{"compound": "Li2PtO3", "space_group": "Fddd", "method": "G0W0 with spin-orbit coupling", "theoretical band gap [eV]": 4.0, "experiment": "Li2PtO3 (C2/m): band gap 2.3 eV (UV-visible reflectance)"}
{"compound": "PrFeOS2", "space_group": "Pbcm", "method": "HSE06", "remark": "4f levels left out", "theoretical band gap [eV]": 1.8}
{"compound": "Tl2HgS2", "space_group": "I4/mmm", "method": "r2SCAN+rVV10", "theoretical band gap [eV]": 0.4}
{"compound": "In2NbS2", "space_group": "P-6m2", "method": "r2SCAN+rVV10", "theoretical band gap [eV]": 0.0}
{"compound": "CdCN2", "space_group": "R-3m", "method": "HSE06", "theoretical band gap [eV]": 3.6}
{"compound": "NaLiCa4Sb2O2", "space_group": "P2/m", "method": "HSE06", "theoretical band gap [eV]": 1.7}
{"compound": "Pt4Ge3As2Te3", "space_group": "R3", "method": "HSE06", "theoretical band gap [eV]": 0.2}
{"compound": "Ca3Hf2Ge2Mo3O20", "space_group": "C2/c", "method": "HSE06", "theoretical band gap [eV]": 4.6}
{"compound": "Sr3Pd2O5", "space_group": "Immm", "method": "HSE06", "theoretical band gap [eV]": 1.5}
{"compound": "RbBeP", "space_group": "Pnma", "method": "HSE06", "theoretical band gap [eV]": 2.8}
{"compound": "GdBiFe2O6", "space_group": "Pm", "method": "HSE06", "theoretical band gap [eV]": 3.2, "experiment": "GdBiFe2O6 (alloy, Pnma): band gap 1.8 eV (UV-vis absorption)"}
{"compound": "Cu4Ge2HI4Br", "space_group": "P3m1", "method": "HSE06+D3", "theoretical band gap [eV]": 1.0}
{"compound": "Sc4InGe3O4", "space_group": "P-4m2", "method": "r²SCAN", "theoretical band gap [eV]": 0.0}
{"compound": "Ba3ZrS5", "space_group": "P4/mmm", "method": "DD-RSH-CAM with spin-orbit coupling", "theoretical band gap [eV]": 1.8}
{"compound": "Cu2AuPSe4", "space_group": "I-42m", "method": "HSE06", "theoretical band gap [eV]": 0.7}
{"compound": "SbN", "space_group": "R3m", "method": "r²SCAN", "theoretical band gap [eV]": 0.5}
{"compound": "BiSn4PTe4", "space_group": "I4", "method": "r²SCAN", "theoretical band gap [eV]": 0.6}
{"compound": "LiMoOBr2F3", "space_group": "P-1", "method": "HSE06", "theoretical band gap [eV]": 2.1}
{"compound": "TiCo4In11", "space_group": "P2/m", "method": "r²SCAN", "theoretical band gap [eV]": 0.0}
{"compound": "HgCd3Se4", "space_group": "P-43m", "system": "start: r²SCAN", "method": "GW (G0W0 from r2SCAN)", "theoretical band gap [eV]": 1.1}
{"compound": "LiAl3V2S8", "space_group": "Imm2", "method": "r²SCAN", "theoretical band gap [eV]": 0.0}
{"compound": "Sr2PaP3", "space_group": "C2/m", "method": "DD-RSH-CAM with spin-orbit coupling", "theoretical band gap [eV]": 1.2}
{"compound": "CaAgO2", "space_group": "Cmce", "method": "HSE06", "theoretical band gap [eV]": 0.5}
{"compound": "Na2SbAsSe4", "space_group": "P-1", "method": "HSE06", "theoretical band gap [eV]": 1.2}